{"compound": "KEuSiS₄", "space_group": "P2₁", "method": "r2SCAN+rVV10", "average volume per atom [A^3/atom]": 25.0, "measured": "volume 24.64 Å³/atom (170 K, diffraction)"}
{"compound": "L12 TaRh₃", "space_group": "Pm3̄m", "method": "AM05", "unit-cell parameter a [Å]": 3.839, "measured": "a = 3.86 Å"}
{"compound": "Na2Ti3O7", "space_group": "P21/m", "method": "DFT-PBEsol", "average volume per atom [A^3/atom]": 12.0, "measured": "volume 12.16 Å³/atom (diffraction)"}
{"compound": "indium(I) iodide", "space_group": "Cmcm", "method": "HSEsol", "calculated minimum direct band gap [eV]": 1.49}
{"compound": "KNb3O8", "space_group": "Cmcm", "method": "DFT-PBE", "remark": "the highest polar mode's", "TO phonon frequency at Γ [cm^-1]": 959}
{"compound": "europium iron garnet (Eu₃Fe₅O₁₂)", "method": "hybrid DFT (HSE06)", "unit-cell parameter a [Å]": 12.483, "measured": "a = 12.498 Å (garnet)"}
{"compound": "hydrophilite (calcium chloride)", "method": "DFT (r2SCAN)", "ΔHf [eV/atom]": -2.74, "measured": "formation enthalpy -795.4 kJ/mol (quoted from a thermochemical compilation)"}
{"compound": "SmPd2Al3", "space_group": "P6/mmm", "method": "revTPSS", "unit-cell parameter a [Å]": 5.377, "c [Å]": 4.214, "measured": "a = 5.413, c = 4.2 Å (diffraction)"}
{"compound": "antifluorite Mg2Sn", "space_group": "Fm-3m", "method": "HSE06+D3", "calculated energy gap [eV]": 0.30, "measured": "band gap 0.33 eV (C1)"}
{"compound": "Cs₂Hg₃S₄", "space_group": "Ibam", "method": "optB88-vdW", "average volume per atom [A^3/atom]": 29.9, "measured": "volume 29.19 Å³/atom (293 K, diffraction)"}
{"compound": "ThCr2Si2-type BaPd₂As₂", "method": "LAK", "ΔHf [eV/atom]": -0.74}
{"compound": "YCrO4", "space_group": "I41/amd", "method": "PBE+U", "C33 [GPa]": 289, "C44 [GPa]": 46.9, "C66 [GPa]": 17.0}